Computed values

We ran DFT-HSE06 on BiLaRa2O6 (space group C2/m) and found that its theoretical direct band gap is 3.73 eV.
As measured, BiSCl (Pnma) has a volume of 25.33 Å³/atom (diffraction). We ran r2SCAN+D4 on demicheleite-(Cl) (bismuth sulfide chloride) and found that its volume per atom is 26 Å³ per atom.
When Pt2U (space group I4/mmm) is calculated with DFT-r2SCAN, the energy above the convex hull of competing phases is -45 meV/atom and the density of states at the Fermi energy is 0.56 per eV per atom.
When ZnCo2Mn (space group Fm-3m) is calculated with DFT-r2SCAN, the bulk modulus K is 145 GPa.
When Ta2NbS6 (space group P-31m) is calculated with r2SCAN+rVV10, the energy cost of exfoliation per unit area (ΔE_exf) is 23.8 meV Å⁻².
We ran DFT-HSE06 on SnTl2TeO6 (space group P-31c) and found that its theoretical direct band gap is 3.50 eV.
When cobalt(II) metasilicate (space group R-3) (double counting: following, kelvin: 600) is calculated with PBEsol+DMFT at 600 K, the magnetic-ion contribution to the states at the poorer edge of the DMFT gap (0 if there is no gap or a wide band sets it) is 91 % and the site-averaged persistent magnetic moment μ_Co in DMFT is 2.9 Bohr magnetons.
When Cs3Au5Te4 (space group C2/m) is calculated with r2SCAN+rVV10, the volume per atom is 37 Å³ per atom.
We ran r2SCAN+rVV10 on bromide of Millon's base (space group P63/mmc) and found that its calculated density is 7.67 g/cm^3, its energy above the convex hull of competing phases is 391 meV/atom and its cohesive energy (E_coh) is 1.81 eV/atom.
When W3U2Si4 (space group P21/c) is calculated with DFT-PBE, the net spin moment is 0.4 μB/atom.
We ran DFT-r2SCAN on LaMnO4B (space group Pnma) and found that its net spin moment is 0.0 μB/atom.
When La2AgTl (space group P4/mmm) is calculated with DFT-r2SCAN, the volume per atom is 30 Å³ per atom.
We ran r2SCAN+rVV10 on AlGaTe3 (space group Cc) and found that its calculated density is 5.04 g/cm^3, its energy above the convex hull of competing phases is 8 meV/atom and its cohesive energy (E_coh) is 3.30 eV/atom.
When ZnFeRbP2 (space group Cccm) is calculated with r2SCAN linear response, the width of the magnon spectrum calculated by linear response is 301 meV, the θ_CW (linear response) is -2319 K and the spin-wave velocity (linear response) is 130.4 km s⁻¹.
We ran DFT-r2SCAN on Nb3S4 (space group P63/m) and found that its calculated density is 4.95 g/cm^3, its energy above the convex hull of competing phases is -21 meV/atom, its cohesive energy (E_coh) is 5.75 eV/atom and its density of states at the Fermi energy is 0.48 per eV per atom.
We ran r2SCAN+U on MoNbO2F4 (space group C2/m) and found that its largest atomic magnetic moment is 1.64 Bohr magnetons, its J_s is 0.00 T and its energy change from FM to the most stable non-FM ordering is -24 meV per magnetic atom.
We ran r2SCANh on CuPt-ordered AlGaAs2 (space group R3m) and found that its theoretical direct band gap is 1.85 eV, its calculated density is 4.51 g/cm^3 and its energy above the convex hull of competing phases is 4 meV/atom.
When K3BiAs2 (space group C2) is calculated with DFT-r2SCAN, the net spin moment is 0.0 μB/atom.
When Tl3AsSe3 (space group R3m) is calculated with a learned potential, harmonic, on a structure that the potential relaxed and DFT didn't, the minimum optical mode frequency at Γ from a machine-learning force field (MLFF, imaginary modes negative) is 24 1/cm, the ω_max(Γ) (MLIP, no LO-TO splitting) is 244 1/cm, the lowest vibrational wavenumber among modes that double the unit cell (machine-learned force field, negative when imaginary) is 17 1/cm, the wavenumber of the largest imaginary mode from a machine-learned force field (written as negative, 0 if absent) is 0 1/cm, the highest phonon frequency from a machine-learned interatomic potential is 252 1/cm and the average phonon frequency from a machine-learning interatomic potential is 91 1/cm.
We ran DFT-r2SCAN on MoNbTi (space group P3m1) and found that its volume per atom is 17 Å³ per atom.
When SrLu2GeO6 (space group P21) is calculated with DFT-HSE06, the theoretical energy gap is 6.1 eV.
We ran DFT-PBE on Mn7Li5Ge4 (space group P-43m) and found that its largest atomic magnetic moment is 2.96 Bohr magnetons, its J_s is 0.11 T and its absolute DOS spin polarization at E_F is 100 %.
We ran DFT-r2SCAN on BeCdSiO4 (space group I-4) and found that its calculated density is 4.39 g/cm^3.
In the lab, Ta2Ni3S8 (Pbam) shows a volume of 18.10 Å³/atom (diffraction). We ran DFT-PBE on Ta2Ni3S8 (space group Fmmm) and found that its volume per atom is 22 Å³ per atom.